Formula  Space group  Case  Theory  Remark  Result  experimental value
GeS₂  P4₂/nmc  [100]–[001] shear strain: +3.6%  r2SCAN+D3(BJ)  doubtful: two programs disagree under rev-vdW-DF2  calculated band gap 1.6 eV  unstrained GeS2 (phase not stated): band gap 3.4 eV
SrO₄Br₂  Ccce  lattice fixed to that of SrO₄Cl₂  PET-OMAD-S+D3(BJ) (machine-learned potential)  without LO-TO splitting  highest zone-center phonon 756 cm-1  -
In₃P₂Sb  P3m1  -  PET-OMAD-S (machine-learned potential)  -  formation energy -0.1 eV/atom  -
HgBiOSe  C2  lattice fixed to that of HgBiOS  DFT (PBEsol)  without LO-TO splitting  highest zone-center phonon 452 cm-1  -
Ir2P2TeS  P21  -  DFT (LDA)  -  formation energy -0.6 eV/atom  -
Cu₃Ni  Pmm2  -  DFT (PBEsol)  -  resistivity at 300 K 4 μΩ cm  Cu0.75Ni0.25 (alloy, Fm-3m): resistivity 30.6 μΩ cm (polycrystal, 293 K, annealed, nominal composition)
NbVW₂  F-43m  -  PET-OMAD-S (machine-learned potential)  -  formation energy 0.0 eV/atom  -
ordered GeS₀.₅Te₁.₅  Cm  (001)-plane biaxial strain: +1.6%  r2SCAN+D3(BJ)  doubtful: a label or description may not fit the structure that was computed  volume 35 Å³/atom  -
TiSn₂S₆  C2/m  -  DFT (LDA)  doubtful: it includes the strain energy of another functional's geometry  formation energy -0.8 eV/atom  -
Zn₆InSn  P-6m2  -  HSE12s  -  calculated band gap 0.0 eV  -
ordered CoGa₀.₂₅Al₀.₇₅  Pmmm  -  hybrid DFT (HSE06)  -  formation energy -0.4 eV/atom  -
w-BAs  -  [0001] axis strained uniaxially by -4.5%  CHGNet 0.3.0 (machine-learned potential)  -  volume 14 Å³/atom  unstrained BAs (F-43m): volume 13.63 Å³/atom (diffraction)
Al4PAs2Sb  P-42m  +2.4% uniaxial strain along [110]  GAM  -  volume 25 Å³/atom  -
ordered KI₀.₂₅Cl₀.₂₅Br₀.₅  I-4  -  DFT (PBEsol)  -  volume 49 Å³/atom  -
Sr₂CdSn₃  Cm  -  hybrid DFT (HSE06)  -  bulk modulus 37 GPa  -
Zr₂CuGe  P4/mmm  -  N12  -  density of states within about 0.2 eV of the Fermi level 0.737 states/eV per atom; mean Fermi velocity 3.053 10⁵ m/s  -